Relaxed structures from a DFT study of Ni on Hf's site in HfSiO4 (I41/amd)

They can include metastable forms and reference structures, such as a clean host or a free molecule. Learned potentials proposed many of the starting structures, and made any amorphous part.

A periodic cell (Hf15NiO64Si16, charge +2, net moment 4 μB), relaxed in DD-RSH-CAM with forces of up to 0.22 eV/Å left:
96
Lattice="6.5812 -6.5812 5.9708 6.5812 6.5812 5.9708 -6.5812 -6.5812 5.9708" pbc="T T T"
O -1.193 -1.655 2.663
O 1.214 -1.634 2.68
Si -0.002 -1.652 3.744
Hf 3.316 1.624 3.749
O 3.371 -2.84 4.158
O 3.357 -0.443 4.176
O -0.012 -2.836 4.85
O -0.016 -0.461 4.835
Hf 0.003 -4.94 5.238
Si 3.417 -1.65 5.247
O 2.107 -4.889 5.631
O 2.106 1.629 5.647
O 4.524 1.629 5.642
O -4.534 -4.877 5.681
O -2.104 -4.903 5.652
O 4.541 -4.898 5.657
O 2.18 -1.658 6.312
O 4.624 -1.623 6.337
Si -3.304 -4.908 6.737
Si 3.313 -4.908 6.707
Hf 0.156 -1.671 6.696
Si 3.316 1.633 6.722
Hf 6.612 4.93 6.74
O 0.033 -6.141 7.124
O 6.58 -6.087 7.112
Ni 6.378 -1.438 7.135
O 6.525 0.439 7.122
O 6.596 2.841 7.131
O -0.008 -3.731 7.15
O 6.561 -3.586 7.261
O -3.286 -6.13 7.803
O 3.302 -6.121 7.76
O -3.329 -3.724 7.848
O 3.339 -3.706 7.797
O 3.322 0.431 7.801
O 3.328 2.84 7.79
Hf -3.267 -8.218 8.224
Hf 3.31 -8.222 8.155
Si 0.018 -4.952 8.212
Si 6.569 1.643 8.224
Si 6.584 -5.006 8.275
Hf 3.308 -1.625 8.253
O 1.226 -8.342 8.525
O -1.174 -8.143 8.647
O -1.159 -1.664 8.57
O 1.238 -1.669 8.615
O 7.768 -1.657 8.55
O 5.369 -1.582 8.744
O -1.163 -5.016 9.322
O 1.22 -4.91 9.288
O 5.373 -4.937 9.299
O 7.801 -4.947 9.293
O 5.373 1.655 9.307
O 7.777 1.65 9.292
Si 0.057 -8.448 9.613
Hf 3.285 -4.9 9.69
Si 0.025 -1.678 9.681
Si 6.639 -1.646 9.742
Hf 3.284 1.659 9.706
Hf 9.872 1.669 9.7
O 3.237 -6.98 10.013
O 3.116 -9.403 10.083
O 3.3 -2.83 10.138
O 3.273 -0.42 10.15
O 9.924 -2.85 10.155
O 9.909 -0.436 10.156
O -0.065 -9.667 10.567
O 0.475 -7.196 10.715
O 0.011 -2.873 10.768
O 6.639 -2.862 10.786
O 0.017 -0.498 10.771
O 6.662 -0.441 10.796
Hf 0 -11.604 11.09
Si 2.981 -8.146 11.054
Hf 0.026 -4.873 11.202
Hf 6.583 -4.947 11.238
Si 3.302 -1.629 11.22
Si 9.916 -1.643 11.226
O 1.353 -7.832 11.644
O 4.49 -4.967 11.623
O 2.084 -4.94 11.624
O 3.879 -8.22 12.337
O 2.096 -1.642 12.296
O 4.518 -1.636 12.282
O 8.7 -1.646 12.264
O 11.124 -1.643 12.284
Si 3.289 -4.949 12.708
Hf 6.605 -1.649 12.68
O 6.6 -6.194 13.068
O 6.553 -3.77 13.112
O 3.221 -6.143 13.801
O 3.311 -3.73 13.775
Si 6.578 -5.002 14.157
Hf 3.36 -8.215 14.322
O 5.363 -5.09 15.209
O 7.794 -5.049 15.216

A periodic cell (Hf15NiO64Si16, charge +1, net moment 1 μB), relaxed in DD-RSH-CAM with forces of up to 0.10 eV/Å left:
96
Lattice="6.5812 -6.5812 5.9708 6.5812 6.5812 5.9708 -6.5812 -6.5812 5.9708" pbc="T T T"
O -1.179 -1.665 2.65
O 1.228 -1.643 2.686
Si 0.007 -1.651 3.741
Hf 3.289 1.625 3.746
O 3.375 -2.837 4.16
O 3.356 -0.444 4.178
O -0.014 -2.836 4.845
O -0.018 -0.461 4.832
Hf -0.003 -4.939 5.225
Si 3.427 -1.649 5.255
O 2.082 -4.879 5.633
O 4.49 -4.93 5.624
O 2.101 1.625 5.646
O 4.515 1.626 5.639
O -4.504 -4.892 5.659
O -2.092 -4.905 5.657
O 2.176 -1.656 6.306
O 4.617 -1.62 6.36
Si -3.298 -4.906 6.734
Si 3.293 -4.907 6.703
Hf 0.136 -1.657 6.703
Si 3.311 1.628 6.72
Hf 6.617 4.957 6.748
O 0.036 -6.131 7.124
O 6.585 -6.069 7.149
O 6.506 0.345 7.127
O 6.592 2.79 7.128
O -0.019 -3.716 7.159
O 6.534 -3.606 7.151
Ni 6.375 -1.663 7.175
O -3.287 -6.125 7.807
O 3.294 -6.123 7.752
O -3.315 -3.716 7.836
O 3.306 -3.709 7.796
O 3.303 0.428 7.802
O 3.326 2.84 7.781
Hf 3.325 -8.223 8.148
Hf -3.26 -8.215 8.232
Si 0.015 -4.942 8.216
Si 6.58 -4.844 8.211
Si 6.56 1.565 8.206
Hf 3.307 -1.631 8.257
O 1.241 -8.334 8.518
O 7.73 -1.65 8.538
O -1.156 -8.11 8.647
O 1.223 -1.655 8.621
O -1.171 -1.649 8.596
O 5.314 -1.648 8.807
O -1.167 -5.011 9.324
O 1.22 -4.907 9.288
O 5.385 -4.888 9.303
O 7.786 -4.908 9.294
O 5.368 1.623 9.302
O 7.771 1.619 9.282
Si 0.08 -8.415 9.615
Hf 3.306 -4.898 9.683
Si 0.023 -1.654 9.706
Si 6.606 -1.649 9.749
Hf 3.272 1.651 9.708
Hf 9.871 1.664 9.702
O 3.296 -6.98 10.002
O 3.163 -9.401 10.074
O 9.913 -2.849 10.143
O 9.883 -0.445 10.138
O 3.265 -2.837 10.154
O 3.265 -0.425 10.156
O -0.078 -9.64 10.543
O 0.546 -7.186 10.711
O 0.015 -2.863 10.782
O 6.66 -2.85 10.808
O 0.02 -0.473 10.799
O 6.654 -0.441 10.799
Si 3.034 -8.142 11.048
Hf -0.015 -11.528 11.179
Hf 0.025 -4.894 11.22
Hf 6.582 -4.941 11.205
Si 3.297 -1.632 11.226
Si 9.912 -1.644 11.215
O 1.432 -7.844 11.62
O 4.494 -4.96 11.625
O 2.087 -4.947 11.625
O 3.953 -8.217 12.326
O 2.1 -1.64 12.311
O 4.518 -1.639 12.284
O 8.705 -1.643 12.26
O 11.122 -1.643 12.272
Si 3.291 -4.948 12.705
Hf 6.612 -1.647 12.679
O 6.596 -6.184 13.08
O 6.551 -3.762 13.121
O 3.229 -6.15 13.789
O 3.311 -3.731 13.776
Si 6.573 -4.99 14.177
Hf 3.358 -8.216 14.303
O 5.35 -5.075 15.218
O 7.794 -5.024 15.229

A periodic cell (Hf15NiO64Si16, charge +1, net moment 3 μB), relaxed in DD-RSH-CAM with forces of up to 0.15 eV/Å left:
96
Lattice="6.5812 -6.5812 5.9708 6.5812 6.5812 5.9708 -6.5812 -6.5812 5.9708" pbc="T T T"
O -1.193 -1.664 2.66
O 1.217 -1.643 2.686
Si -0.003 -1.651 3.744
Hf 3.293 1.624 3.746
O 3.35 -2.84 4.154
O 3.333 -0.445 4.175
O -0.026 -2.835 4.848
O -0.031 -0.462 4.836
Hf 0.001 -4.936 5.228
Si 3.392 -1.651 5.247
O 2.083 -4.882 5.636
O 4.495 -4.928 5.63
O 2.102 1.628 5.649
O 4.517 1.623 5.643
O -4.498 -4.899 5.657
O -2.089 -4.904 5.654
O 2.149 -1.656 6.306
O 4.579 -1.631 6.343
Si -3.293 -4.909 6.735
Si 3.296 -4.908 6.704
Hf 0.124 -1.658 6.708
Si 3.313 1.63 6.722
Hf 6.613 4.958 6.75
O 0.035 -6.134 7.125
O 6.573 -3.631 7.141
Ni 6.372 -1.672 7.135
O 6.523 0.37 7.115
O 6.595 2.811 7.131
O 6.588 -6.089 7.151
O -0.02 -3.718 7.161
O -3.284 -6.13 7.802
O 3.296 -6.122 7.758
O -3.306 -3.725 7.844
O 3.311 -3.706 7.794
O 3.305 0.427 7.801
O 3.325 2.841 7.786
Hf -3.272 -8.216 8.23
Hf 3.318 -8.221 8.153
Si 0.018 -4.945 8.218
Si 6.591 -4.859 8.207
Hf 3.302 -1.63 8.243
Si 6.565 1.582 8.201
O 1.232 -8.33 8.523
O -1.171 -8.115 8.646
O 1.231 -1.651 8.626
O 7.801 -1.659 8.589
O -1.162 -1.648 8.593
O 5.377 -1.636 8.741
O -1.162 -5.019 9.328
O 1.224 -4.906 9.289
O 5.39 -4.89 9.296
O 7.79 -4.919 9.297
O 5.371 1.628 9.298
O 7.772 1.626 9.282
Si 0.063 -8.417 9.611
Hf 3.309 -4.899 9.68
Si 0.025 -1.65 9.705
Si 6.652 -1.648 9.742
Hf 3.275 1.652 9.707
Hf 9.874 1.663 9.704
O 3.27 -6.981 10.011
O 3.139 -9.402 10.08
O 3.291 -2.831 10.14
O 3.288 -0.43 10.144
O 9.93 -2.855 10.157
O 9.899 -0.44 10.15
O -0.084 -9.632 10.556
O 0.516 -7.184 10.715
O 0.017 -2.86 10.781
O 6.65 -2.851 10.804
O 0.021 -0.468 10.796
O 6.65 -0.44 10.795
Si 3.006 -8.144 11.054
Hf -0.01 -11.53 11.188
Hf 0.026 -4.886 11.223
Hf 6.587 -4.943 11.204
Si 3.305 -1.632 11.221
Si 9.919 -1.644 11.22
O 1.39 -7.84 11.634
O 4.496 -4.961 11.62
O 2.092 -4.943 11.622
O 3.916 -8.22 12.334
O 2.103 -1.641 12.301
O 4.521 -1.639 12.283
O 8.705 -1.644 12.261
O 11.122 -1.642 12.283
Si 3.295 -4.948 12.704
Hf 6.61 -1.645 12.677
O 6.594 -6.181 13.081
O 6.551 -3.758 13.12
O 3.234 -6.145 13.794
O 3.315 -3.728 13.771
Si 6.575 -4.987 14.177
Hf 3.351 -8.219 14.322
O 5.355 -5.065 15.221
O 7.795 -5.021 15.231

A periodic cell (Hf15NiO64Si16, net moment 2 μB), relaxed in DD-RSH-CAM with forces of up to 0.15 eV/Å left:
96
Lattice="6.5812 -6.5812 5.9708 6.5812 6.5812 5.9708 -6.5812 -6.5812 5.9708" pbc="T T T"
O -1.213 -1.653 2.668
O 1.198 -1.654 2.655
Si -0.003 -1.643 3.733
Hf 3.286 1.641 3.722
O 3.307 -2.844 4.14
O 3.28 -0.441 4.14
O 0.002 -2.845 4.81
O 0.003 -0.434 4.798
Hf -0.003 -4.918 5.232
Si 3.299 -1.641 5.225
O -4.486 -4.976 5.639
O 4.487 -4.96 5.636
O -2.082 -4.93 5.642
O 2.08 -4.942 5.645
O 2.076 1.656 5.638
O 4.483 1.658 5.64
O 2.075 -1.645 6.284
O 4.473 -1.643 6.311
Si -3.286 -4.944 6.717
Si 3.288 -4.942 6.717
Hf 0.02 -1.644 6.712
Ni 6.463 -1.48 6.695
Si 3.281 1.654 6.718
Hf 6.584 4.911 6.722
O 6.573 -3.757 7.021
O -0.003 -6.134 7.138
O 0.002 -3.727 7.142
O 6.582 0.475 7.12
O 6.575 -6.166 7.151
O 6.579 2.863 7.151
O -3.294 -6.147 7.792
O 3.298 -6.148 7.793
O -3.259 -3.741 7.792
O 3.278 -3.739 7.791
O 3.273 0.453 7.796
O 3.284 2.86 7.797
Hf -3.309 -8.225 8.199
Hf 3.302 -8.223 8.217
Si -0.001 -4.933 8.218
Si 6.575 -4.889 8.168
Hf 3.331 -1.648 8.177
Si 6.576 1.64 8.212
O -1.214 -8.193 8.596
O 1.208 -8.188 8.579
O -1.166 -1.657 8.618
O 1.235 -1.657 8.624
O 5.419 -1.643 8.635
O 7.897 -1.724 8.892
O -1.205 -4.951 9.293
O 1.204 -4.954 9.29
O 5.378 -4.908 9.266
O 7.777 -4.894 9.262
O 7.78 1.635 9.295
O 5.372 1.658 9.294
Si 0.005 -8.13 9.622
Hf 3.291 -4.933 9.701
Si 0.036 -1.683 9.7
Hf 3.288 1.646 9.711
Hf 9.872 1.646 9.702
Si 6.479 -1.651 9.783
O 3.242 -9.425 10.142
O 3.257 -7.023 10.135
O 3.31 -2.85 10.115
O 9.864 -2.841 10.104
O 3.305 -0.442 10.111
O 9.893 -0.438 10.112
O 0.114 -9.548 10.507
O 0.001 -7.069 10.772
O 0.01 -2.881 10.777
O 6.541 -2.857 10.822
O 0.016 -0.481 10.783
O 6.545 -0.431 10.809
Hf -0.002 -11.611 11.245
Si 3.232 -8.22 11.235
Hf 0.001 -4.969 11.225
Hf 6.578 -4.95 11.184
Si 3.288 -1.645 11.187
Si 9.878 -1.64 11.189
O 2.093 -4.92 11.612
O 4.501 -4.947 11.61
O 8.664 -1.642 12.248
O 4.506 -8.221 12.256
O 2.081 -1.65 12.261
O 11.08 -1.652 12.269
O 4.488 -1.641 12.267
O 2.096 -8.214 12.381
Si 3.295 -4.933 12.686
Hf 6.574 -1.642 12.684
O 6.59 -6.143 13.109
O 6.571 -3.73 13.121
O 3.307 -6.132 13.767
O 3.294 -3.727 13.76
Hf 3.383 -8.227 14.133
Si 6.569 -4.939 14.187
O 5.367 -4.966 15.262
O 7.77 -4.912 15.273

A periodic cell (Hf15NiO64Si16, charge -2, net moment 2 μB), relaxed in DD-RSH-CAM:
96
Lattice="6.5812 -6.5812 5.9708 6.5812 6.5812 5.9708 -6.5812 -6.5812 5.9708" pbc="T T T"
O -1.207 -1.646 2.659
O 1.215 -1.646 2.66
Si 0.004 -1.645 3.725
Hf 3.298 1.65 3.729
O 3.302 -2.849 4.147
O 3.302 -0.442 4.147
O 0.006 -2.855 4.794
O 0.006 -0.436 4.794
Hf 0.001 -4.937 5.224
Si 3.314 -1.646 5.24
O -4.486 -4.939 5.635
O -2.081 -4.934 5.647
O 2.082 -4.932 5.647
O 4.487 -4.942 5.633
O 2.082 1.64 5.647
O 4.486 1.651 5.633
O 2.067 -1.645 6.278
O 4.469 -1.646 6.338
Si -3.291 -4.936 6.715
Si 3.293 -4.935 6.715
Hf 0.003 -1.646 6.721
Si 3.293 1.644 6.715
Hf 6.584 4.936 6.703
Ni 6.52 -1.645 7.018
O 0.001 -6.13 7.146
O 0.002 -3.729 7.121
O 6.57 -3.745 7.113
O 6.57 0.454 7.113
O 6.584 -6.159 7.158
O 6.584 2.868 7.157
O -3.293 -6.145 7.786
O 3.295 -6.143 7.786
O -3.286 -3.741 7.795
O 3.291 -3.739 7.795
O 3.292 0.448 7.795
O 3.295 2.852 7.786
Hf -3.279 -8.226 8.212
Hf 3.285 -8.226 8.211
Si 0.001 -4.921 8.215
Si 6.58 -4.92 8.196
Hf 3.331 -1.646 8.185
Si 6.58 1.629 8.196
O -1.205 -8.227 8.585
O 1.211 -8.227 8.586
O -1.207 -1.645 8.621
O 1.207 -1.645 8.623
O 7.831 -1.645 8.745
O 5.33 -1.646 8.753
O -1.22 -4.893 9.262
O 1.223 -4.893 9.262
O 5.378 -4.929 9.291
O 7.785 -4.925 9.288
O 5.379 1.639 9.291
O 7.785 1.634 9.288
Si 0.003 -8.227 9.694
Hf 3.286 -4.933 9.7
Si -0.002 -1.646 9.704
Si 6.586 -1.646 9.743
Hf 3.286 1.642 9.702
Hf 9.879 1.639 9.701
O 3.289 -9.43 10.114
O 3.289 -7.024 10.114
O 3.274 -2.86 10.13
O 9.886 -2.862 10.131
O 3.274 -0.431 10.13
O 9.886 -0.43 10.13
O 0.001 -9.527 10.592
O 0.001 -6.928 10.594
O 0 -2.853 10.782
O 6.585 -2.854 10.823
O 0 -0.438 10.782
O 6.585 -0.436 10.822
Hf 0 -11.442 11.211
Si 3.281 -8.227 11.209
Hf 0 -5.012 11.21
Hf 6.582 -4.935 11.193
Si 3.285 -1.645 11.189
Si 9.879 -1.646 11.187
O 2.096 -4.933 11.605
O 4.5 -4.938 11.618
O 4.533 -8.227 12.241
O 2.131 -8.227 12.308
O 2.089 -1.646 12.274
O 4.492 -1.646 12.26
O 8.674 -1.646 12.261
O 11.076 -1.646 12.273
Si 3.29 -4.936 12.686
Hf 6.583 -1.645 12.706
O 6.583 -6.143 13.091
O 6.582 -3.742 13.116
O 3.295 -6.132 13.766
O 3.288 -3.728 13.757
Hf 3.24 -8.227 14.145
Si 6.582 -4.951 14.185
O 5.361 -4.98 15.233
O 7.804 -4.98 15.232
